When ordered Ga0.25Al0.75N in P6_3mc is calculated with DFT (r2SCAN), the density is 4.03 g/cm³, the energy above competing phases is 3 meV/atom and the cohesive energy is 5.48 eV/atom. We ran DFT (r2SCAN) on Sc2MgC in R-3m and found that its density is 2.72 g/cm³, its energy above competing phases is -12 meV/atom, its cohesive energy is 4.80 eV/atom and its states at Fermi level is 0.36 per eV per atom. When Sr4MgSiTe2Se in P4/nmm is calculated with r²SCAN+rVV10, the volume is 32 Å³/atom. We ran DFT (r2SCAN) on the ZnWN2 (11-20) surface in R3m and found that its surface energy is 2.5 J/m2. We ran hybrid DFT (HSE06) on orthorhombic barium dichloride and found that its theoretical least direct gap is 6.29 eV. We ran r²SCAN+rVV10 on NaLiZnSnS4 in I-4 and found that its volume is 23 Å³/atom. We ran DFT (r2SCAN) on the SrCaBN2F (210) surface in Pnma and found that its surface energy is 0.6 J/m2. We ran DFT (r2SCAN) on La2Ir2Al in C2/c and found that its density is 10.23 g/cm³, its energy above competing phases is -23 meV/atom, its cohesive energy is 6.02 eV/atom and its states at Fermi level is 0.42 per eV per atom. When the Ni2Ir (031) surface in Immm (slab: large) is calculated with DFT (r2SCAN), the adsorption energy of H2O by r2SCAN is -0.53 eV, the adsorption energy of NH3 by r2SCAN is -0.95 eV and the adsorption energy of H2O less that of NH3 by r2SCAN is 0.42 eV. We ran DFT (r2SCAN) on LaPd4B in Pnma and found that its volume is 17 Å³/atom. We ran DD-RSH-CAM with spin-orbit coupling on V2W3O14 in R-3m and found that its theoretical excess of the least direct gap over the band gap by DD-RSH-CAM is 0.00 eV. We ran DFT-PBEsol on the Li2CuAl (100) surface in Pmmm and found that its surface energy is 0.7 J/m2. When the LiLaPd6B (101) surface in P4_2/mmc is calculated with DFT (r2SCAN), the work function is 4.0 eV. We ran DFT (r2SCAN) on a neutral Be vacancy in Li4BeO3 in P-1 and found that its change of the net moment by a vacancy is 2 μB. When Fe4Co3Ir in Im-3m is calculated with DFT (r2SCAN), the formation energy is -0.2 eV/atom. We ran hybrid DFT (HSE06) on Hg2GeSe4 in I-4 and found that its theoretical least direct gap is 1.25 eV and its theoretical band gap with spin-orbit coupling is 1.12 eV. Experimentally, it has a band gap of 1.17 eV (powder, UV-vis diffuse reflectance). We ran r²SCANh on PdGe11O24 in P-1 and found that its theoretical band gap is 3.0 eV. When the MgNiIr5CdB2 (20-1) surface in P2/m is calculated with DFT (r2SCAN), the surface energy is 2.0 J/m2. When gadolinium titanate in Fd-3m is calculated with hybrid DFT (HSE06), the largest atomic moment is 6.83 μB, the magnetisation is 0.00 T and the lead of parallel spins over the best other order is -2 meV per magnetic atom. As measured, it has an ordered moment of 6.7 μB (for Gd, give or take 0.1, the largest, on the ordered three quarters of sites, at 0.03 K, by neutron diffraction, on a powder). We ran DFT (r2SCAN) on the germanium(IV) sulfide (301) surface in I4_1/acd (remark: may be polar) and found that its surface energy is 0.5 J/m2. We ran r²SCAN+rVV10 on LiAl3As2S2 in Pmc2_1 and found that its density is 2.94 g/cm³, its energy above competing phases is 27 meV/atom and its cohesive energy is 4.15 eV/atom. We ran DFT-PBEsol on NaLaMgTeO6 in P2_1 and found that its shear modulus is 65 GPa and its Young's modulus is 166 GPa. When Ca2Ir2Al in C2/c is calculated with DFT (r2SCAN), the density is 7.83 g/cm³, the energy above competing phases is -40 meV/atom, the cohesive energy is 5.08 eV/atom and the states at Fermi level is 0.48 per eV per atom. When Na2ZnB2O5 in P-1 is calculated with DFT (r2SCAN), the density is 2.95 g/cm³, the energy above competing phases is 32 meV/atom and the cohesive energy is 5.25 eV/atom.